## keatite (SiO2), +1.5% strain along [001], no Poisson relaxation
r2SCAN results
CBM effective mass: 0.53 m_0
experiment: SiO2 (amorphous): electron mass 0.5 m_e (film, tunnelling effective mass, thermally grown thin oxide, Fowler-Nordheim tunnelling)

## Cu21 Ir2 Ni1 in P2/m
r2SCAN results
mean bond length between the Ni site and its 12 nearest neighbours: 2.553 Å

## tetragonal U3Si, +1.2% biaxial strain parallel to (100)
r2SCAN results
atomic volume: 19.2 Å³/atom
experiment: unstrained U3Si (I4/mcm): volume 19.77 Å³/atom (diffraction)

## S3 Sc2 in Fddd, +1.6% strain along [001], no Poisson relaxation
PBEsol results
remark: doubtful
CBM effective mass: 0.43 m_0

## zircon-type YVO4, +2% biaxial strain parallel to (100)
PBEsol results
atomic volume: 13.5 Å³/atom
experiment: unstrained YVO4 (I41/amd): volume 13.28 Å³/atom (diffraction)

## Ba1 F5 Pd1 in Immm
PBEsol results
atomic volume: 18.4 Å³/atom

## NbGe2 in I4/mmm, +0.75% biaxial strain in the (001) plane
r2SCAN+D3(BJ)-ATM+SOC results
atomic volume: 16.3 Å³/atom

## Cd2 Hg1 Sn1 Te4 in P1
SCAN+rVV10 results
direction-averaged hole mass mh (harmonic mean): 0.362 m_0

## Np1 Sb1 Se1 in P4/nmm
PBEsol+SOC results
calculated energy band gap: 0.00 eV

## Ge2 Ir1 in Fm-3m
vdW-DF2 results
DOS near EF (about ±0.2 eV): 0.460 states/eV per atom
Fermi velocity averaged over the Fermi surface: 6.737 10⁵ m/s
GH: 19.49 GPa
VRH-averaged elastic modulus E: 55.30 GPa
C11: 141.3 GPa
C12: 99.77 GPa

## Al1 Ta5 in Cmmm
MACE-MPA-0 (machine-learned potential) results
frequency of the lowest Γ-point optical mode (negative values denote imaginary frequencies): 60.76 cm^-1

## Ru2CoAl in P4/mmm
PBEsol results
E_form: -0.16 eV per atom

## Pt1 Ta2 in I4/mcm
HSE06 results
DOS near EF (about ±0.2 eV): 0.463 states/eV per atom

## Li2SrCrO4 in I-42m
HSE06 results
C44: 39.70 GPa
maximum atom-resolved spin moment: 1.654 Bohr magnetons
Poisson's ratio νH in the Hill approximation: 0.290
longitudinal acoustic velocity (polycrystalline average): 6.144 km s⁻¹
isotropic aggregate VS: 3.339 km s⁻¹
Debye temperature ΘD from the average sound velocity: 488.1 K

## Mg2Y2O5 in P63/mmc
PBEsol results
remark: doubtful
direction-averaged hole mass mh (harmonic mean): 1.468 m_0

## Ga4 In2 S3 Se2 Te1 in Cm, +4.5% [010]/[001] shear strain
HSE06+D3 results
calculated direct band gap: 1.969 eV
strain energy per atom: 1.741 meV/atom
tangential stress: 0.464 GPa

## Fe1 Pd5 Sb1 in P4/mmm, -2.25% strain along [110], no Poisson relaxation
HSEsol results
calculated energy band gap: 0.00 eV

## C2 Sc1 in C2/c
PBEsol results
atomic volume: 11.2 Å³/atom

## C6H8Al2O4 in P-1, +2% uniaxial strain along [001]
rMS-RPBEl results
CBM effective mass: 0.84 m_0

## F1 H1 La2 S2 in Pmmn
PBEsol results
energy relative to the P-6m2 ordering: -2.775 meV/atom

## Cr5 Cu1 Se8 in F-43m, +1.2% biaxial strain parallel to (001)
r2SCAN results
DOS near EF (about ±0.4 eV): 0.270 states/eV per atom
spin polarization around the Fermi energy: 86.39 %
maximum atom-resolved spin moment: 3.561 Bohr magnetons
strain energy per atom: 0.555 meV/atom
average of the two in-plane principal stresses (tension taken as positive): 0.502 GPa

## ScAuLiAl in F-43m
MACE-MPA-0 (machine-learned potential) results
E_form: -0.60 eV per atom

## C6F6 in P21/c
HSE06+D3 results
average distance from the F site to its first coordination shell: 1.331 Å

## Ga4 Hf1 Lu1 Ni2 in Amm2
r2SCAN results
DOS near EF (about ±0.2 eV): 0.221 states/eV per atom